Simulation summary

crystal	symmetry	case	theory	volume [Å³ per atom]	experiment
Be1 Te4 Zn3	P-43m, No. 215	+1.5% biaxial strain in the (111) plane	DFT (PBEsol)	27.0	-
Mo2 Nb4 V3	P-3m1, No. 164	-	r2SCAN+SOC	15.9	-
Sc2TiTe4	Cmmm	-	DFT (r2SCAN)	28.0	-
In3 Rh2	P-3m1, No. 164	at 16 GPa	HSE03	17.3	-
Ge2 Hf1 O8 Si1	Cmmm, No. 65	-	DFT (LDA)	9.6	-
Ge1 Mg1 O3 S1 Zn2	Pmm2, No. 25	-	DFT (PBEsol)	16.5	-
Ba3 Ge1 O1 S4	R3m, No. 160	-	mBEEF	29.4	-
CsCl-type ruthenium aluminide	-	-1.5% uniaxial strain along [111]	CHGNet 0.3.0 (machine-learned potential)	13.4	unstrained RuAl (Pm-3m): volume 13.39 Å³/atom (diffraction)